Calculated properties

formula & symmetry & case & method & remark & VBM depth below vacuum [eV] & experiment \\
\hline
Ta$_{2}$O$_{5}$ & Pmmn & (0 1 0) surface plane, d$_{slab}$ = 6.6 Å & GGA-PBE & - & 5.60 & - \\
GaAlS$_{3}$ & C2/m & (0 0 1) surface plane, d$_{slab}$ = 13.8 Å & HSE06@PBE & - & 7.18 & - \\
trigonal LiNbO$_{3}$ & - & (11$\bar{2}$0) surface plane, d$_{slab}$ = 5.2 Å & vdW-DF2 & - & 7.05 & - \\
Ga2SeS & P-3m1 & sheet, 2 layers & DFT-LDA & - & 5.99 & - \\
Al$_{2}$TeSe & - & sheet & r²SCAN & - & 5.73 & - \\
GaBP$_{2}$ & P3m1 & (11$\bar{2}$0) surface plane, d$_{slab}$ = 3.5 Å & DFT-LDA & - & 5.66 & - \\
Sb$_{2}$SeS$_{2}$ & - & sheet & DFT-LDA & doubtful & 5.25 & - \\
ScTeCl & - & Si$_\text{Sc}$ defect in a sheet, 8.33% Si-doped, at an in-plane biaxial strain of +1% & GGA-PBE & doubtful & 4.82 & - \\
HgZnSeTe & P3m1 & (11$\bar{2}$0) surface plane, d$_{slab}$ = 6.5 Å & SCAN & - & 5.71 & - \\
M'-YTaO$_{4}$ & - & (0 1 0) surface plane, d$_{slab}$ = 16.3 Å & GGA-PBE & - & 7.66 & - \\
wurtzite CdSe & P63mc & (10-10) surface, 3.7 Å film & GGA-PBEsol & - & 5.61 & CdSe (P63mc): ionisation energy = 6.62 eV (photoemission) \\
Cd2PCl & P3m1 & (11-20) surface, 8.6 Å film & GGA-PBEsol & - & 5.35 & - \\
Mo3SeS2Te3 & - & sheet & HSE06@PBE & doubtful & 4.75 & - \\
MgCd2SeTe2 & P3m1 & (11-20) surface, 6.7 Å film & r²SCAN & - & 5.72 & - \\
SnGeSi & Cm & (0 1 0) surface plane, 6.3 Å thick hydrogen-passivated film & GGA-PBE & - & 4.75 & - \\
CdZnTe$_{2}$ & P3m1 & (11$\bar{2}$0) surface plane, d$_{slab}$ = 4.5 Å & GGA-PBE & - & 5.61 & - \\
GaN & - & (10-10) film, film thickness ~14 Å & HSE06@PBE & - & 6.55 & - \\
rutile HfO$_{2}$ & - & (0 0 1) surface plane, d$_{slab}$ = 6.4 Å & GGA-PBE & - & 6.47 & - \\
beta-NaFeO2-type ZnGeN$_{2}$ & - & (1 0 0) surface plane, d$_{slab}$ = 13.6 Å & GGA-PBEsol & - & 5.52 & - \\
wurtzite AlP & P6$_{3}$mc & (10$\bar{1}$0) surface plane, d$_{slab}$ = 16.8 Å & GGA-PBE & - & 5.67 & - \\
TiSiC$_{2}$ & P3m1 & (11$\bar{2}$0) surface plane, d$_{slab}$ = 6.5 Å & HSEsol & - & 4.72 & - \\
GeSi$_{2}$ & C2/m & (1 1 0) surface plane, 11.1 Å thick hydrogen-passivated film & GGA-PBEsol & - & 4.75 & - \\
TiBrCl & P4/nmm & (1 0 0) surface plane, d$_{slab}$ = 11.5 Å & HSE & - & 5.97 & - \\
antifluorite Li$_{2}$Se & Fm$\bar{3}$m & (1 1 1) surface plane, d$_{slab}$ = 6.9 Å & PBEsol+D3 & - & 4.54 & - \\
monoclinic ZrO$_{2}$ & P2$_{1}$/c & (0 0 1) surface plane, d$_{slab}$ = 10.6 Å & GGA-PBE & - & 7.11 & - \\
AuInTe$_{2}$ & P3m1 & (11$\bar{2}$0) surface plane, d$_{slab}$ = 9.1 Å & GGA-PBEsol & - & 5.10 & - \\
MgCdS$_{2}$ & P3m1 & (11$\bar{2}$0) surface plane, d$_{slab}$ = 6.1 Å & PBE0@PBE & - & 7.27 & - \\
CaH$_{2}$O$_{2}$ & P$\bar{3}$m1 & sheet, 3 ML & PBE+D3(BJ) & - & 4.80 & - \\
Al$_{5}$P$_{3}$As$_{2}$ & - & (100) film, parent-cubic {110} orientation, thickness of about 8 Å, with replacement of the outermost arsenic by nitrogen & GGA-PBEsol & - & 5.20 & - \\
InP & - & (1 1 0) surface plane, d$_{slab}$ = 12.6 Å & PBE+D3(BJ) & - & 5.20 & ionisation energy = 5.69 eV ((110) face, photoelectric threshold) \\
AsP & R3m & (11$\bar{2}$0) surface plane, d$_{slab}$ = 5.4 Å & PBE+D3(BJ) & - & 4.91 & - \\
Mg$_{3}$STe$_{2}$ & P$\bar{3}$m1 & (11$\bar{2}$0) surface plane, d$_{slab}$ = 6.0 Å & HSE & - & 4.88 & - \\